[DFT-PBEsol] B2 PdBe in Pm-3m: electrical resistivity due to phonon scattering at 300 K along the least resistive direction = 9.57 micro-ohm cm, ratio of the resistivity along the least conductive direction to that along the most conductive = 1.00, phonon-limited electrical resistivity at 77 K from the Ziman formula = 1.18 micro-ohm cm, temperature coefficient of resistivity (TCR) due to electron-phonon scattering at 300 K = 0.41 % per K, Drude relaxation time at 300 K = 10.1 fs, unscreened plasma energy ħω_p calculated with the PBEsol functional = 7.11 eV
[rev-vdW-DF2] Li3MgZn2Sb3 in Imm2: D_calc = 4.45 g/cm³, E_compound − E_competing phases = 17 meV per atom
[DFT-PBE] TcBe3 in Pm-3m: maximum atomic magnetic moment μ_max = 0.19 Bohr magnetons, magnetisation μ_0M = 0.07 T, modulus of the electron spin polarization P(E_F) = 52 %, energy of the lowest non-ferromagnetic order relative to the ferromagnetic state = 3 meV per magnetic atom
[r2SCAN+D4] AgBiSeBr2 in Cmcm: D_calc = 6.76 g/cm³, E_compound − E_competing phases = 2 meV per atom
[DFT-r2SCAN] ScTaC2 in I41/amd: volume = 11.6 Å3/atom
[DFT-r2SCAN] Zn2AlTaN4 in I-4: D_calc = 6.85 g/cm³, E_compound − E_competing phases = 1 meV per atom, E_coh = 5.13 eV/atom
[DFT-r2SCAN] Ti2Mo in P-3m1: E_coh = 5.07 eV/atom
[anisotropic Eliashberg theory in PBEsol] RaAgAu in P63/mmc: T_c (aniso. Eliashberg) = 0.0 K
[r2SCAN+rVV10] Cs2NaPS4 in C2: heat of formation = -1.14 eV/atom
[r2SCAN, for the best-conducting or the mean polarisation] Cu3Al in I4/mmm, wavelength: 2480, thickness: 10: lowest plasmon energy ħω_p (highest-conductivity or averaged polarization) = 17.93 eV
[r2SCAN+rVV10] Cr2S2IBr in Pmm2 (remark: the magnetic order is undecided): maximum atomic magnetic moment μ_max = 2.81 Bohr magnetons, magnetisation μ_0M = 0.49 T, energy of the lowest non-ferromagnetic order relative to the ferromagnetic state = 0.0 meV per magnetic atom
[DFT-r2SCAN] NaB2PO6 in P43: high-frequency relative permittivity = 2.59, lowest optical phonon frequency = -48 1/cm, maximum zone-center phonon frequency with LO-TO splitting = 1376 1/cm
[r2SCAN+rVV10] CsTlTe3 in Pmmn: D_calc = 6.27 g/cm³, E_coh = 2.69 eV/atom
[DFT-HSE06] LiMgBN2 in I-4m2: magnetization M = 0.00 μB/atom
[r2SCAN+rVV10] Sr5Sn3 in I4/mcm: volume = 37.4 Å3/atom; vs measured: volume 36.60 Å³/atom (diffraction)
[BEEF-vdW] Rh3InPb2 in P-6m2, compare: mixture: BEEF-vdW formation energy = -0.145 eV/atom, standard deviation σ_BEEF of the formation energy E_f = 0.078 eV/atom, spread in the energy relative to the mixture of competing phases = 28 meV per atom, share of ensemble functionals that energetically favor it over the mixture of competing phases = 20 %